Simulation summary

At the DFT-r2SCAN level, ZnGeSb2 in R3m shows a density of electronic states g(E) within roughly 0.2 eV on either side of the Fermi level of 0.188 states/eV per atom and an average Fermi velocity of 5.033 10⁵ m/s.
Measurements on MnGe (P213) find an ordered moment of 1.83 μB (B20 cubic, for Mn, 10 K, neutron powder diffraction). At the DFT-r2SCAN level, manganese monogermanide in P213 shows a density of electronic states g(E) within roughly 0.2 eV on either side of the Fermi level of 0.497 states/eV per atom, a spin polarization around the Fermi energy of -15.61 % and a highest spin moment of any atom of 2.854 μ_B.
According to vdW-DF-C09, VRh3 in Pm-3m (+1.6% biaxial strain in the (001) plane, other dimensions held) (remark: doubtful: the average over energy may be far from the value at the Fermi level itself, and can even change the other way) has a density of electronic states g(E) within roughly 0.2 eV on either side of the Fermi level of 0.625 states/eV per atom.
At the TASK level, TiAl3N4 in Pm-3m (at the lattice parameters of Al3InN4) shows a density of electronic states g(E) within roughly 0.2 eV on either side of the Fermi level of 0.189 states/eV per atom, a spin polarization around the Fermi energy of 26.62 % and a highest spin moment of any atom of 0.508 μ_B.
At the vdW-DF-cx level, Ni2Mo2Si3Ge in P4mm shows a density of electronic states g(E) within roughly 0.2 eV on either side of the Fermi level of 0.736 states/eV per atom.
According to rVV10, CdI2-type titanium(IV) telluride has a density of electronic states g(E) within roughly 0.2 eV on either side of the Fermi level of 0.525 states/eV per atom and an average Fermi velocity of 3.718 10⁵ m/s.
According to DFT-PBEsol, ScCuZnAl in F-43m has a density of electronic states g(E) within roughly 0.2 eV on either side of the Fermi level of 0.286 states/eV per atom, an average Fermi velocity of 8.103 10⁵ m/s, a modulus of rigidity (Hill average) of 52.35 GPa, an E_VRH of 135.1 GPa, an elastic stiffness coefficient c11 of 146.7 GPa and an elastic stiffness coefficient c12 of 87.32 GPa.
At the DFT-HSE06 level, MgTiAg4 in Cmmm (+1.5% uniaxial strain along [100], other dimensions held) shows a density of electronic states g(E) within roughly 0.2 eV on either side of the Fermi level of 0.343 states/eV per atom, an E(ε) − E(0) of 2.358 meV atom⁻¹ and a σ (uniaxial, tension positive) of 2.803 GPa.
According to WC, FeAu5Ag2 in I4/mmm has a density of electronic states g(E) within roughly 0.2 eV on either side of the Fermi level of 0.671 states/eV per atom, a spin polarization around the Fermi energy of -58.84 % and a highest spin moment of any atom of 3.134 μ_B.
At the PBEsol+SOC level, UNiSn5 in P4/mmm shows a density of electronic states g(E) within roughly 0.2 eV on either side of the Fermi level of 1.068 states/eV per atom, a highest spin moment of any atom of 1.623 μ_B and a maximum absolute m_orb over all atomic sites of 2.237 μ_B.
According to DFT-HSE06, NbW4Mo5 in P4/mmm (+2% [001] uniaxial strain) has a density of electronic states g(E) within roughly 0.2 eV on either side of the Fermi level of 0.421 states/eV per atom.
According to DFT-PBEsol, La2Pd4Al3Si in P-4m2 (+2.4% (100) biaxial strain) has a density of electronic states g(E) within roughly 0.2 eV on either side of the Fermi level of 0.652 states/eV per atom, an E(ε) − E(0) of 10.77 meV atom⁻¹ and an average in-plane normal stress (+ tensile, − compressive) of 3.753 GPa.
In experiments on unstrained ErP (Fm-3m), the ordered moment is 5.7 μB (for Er). At the DFT-PBEsol level, ErP in Fm-3m (+1.2% biaxial strain in the (110) plane) (remark: not the ground state) shows a density of electronic states g(E) within roughly 0.2 eV on either side of the Fermi level of 2.906 states/eV per atom, an average Fermi velocity of 0.817 10⁵ m/s, a spin polarization around the Fermi energy of -89.81 %, a highest spin moment of any atom of 2.682 μ_B, an E(ε) − E(0) of -30.67 meV atom⁻¹ and an average in-plane normal stress (+ tensile, − compressive) of 1.531 GPa.
According to DFT-PBEsol, Zr2CoSi2 in C2/m (+1.5% uniaxial strain along [001]) has a density of electronic states g(E) within roughly 0.2 eV on either side of the Fermi level of 0.711 states/eV per atom, an E(ε) − E(0) of 2.649 meV atom⁻¹ and a σ (uniaxial, tension positive) of 3.595 GPa.
According to DFT-PBEsol, TaTi3C2Ge2 in Pmm2 (-1.6% [001] uniaxial strain) (remark: doubtful: the average over energy may be far from the value at the Fermi level itself, and can even change the other way) has a density of electronic states g(E) within roughly 0.2 eV on either side of the Fermi level of 0.558 states/eV per atom.
At the rMS-RPBEl level, Ta2Mn3Al in P4/mmm (-2.4% biaxial strain in the (110) plane) shows a density of electronic states g(E) within roughly 0.2 eV on either side of the Fermi level of 0.622 states/eV per atom, a spin polarization around the Fermi energy of -71.44 %, a highest spin moment of any atom of 0.979 μ_B, an E(ε) − E(0) of 22.42 meV atom⁻¹ and an average in-plane normal stress (+ tensile, − compressive) of -11.27 GPa.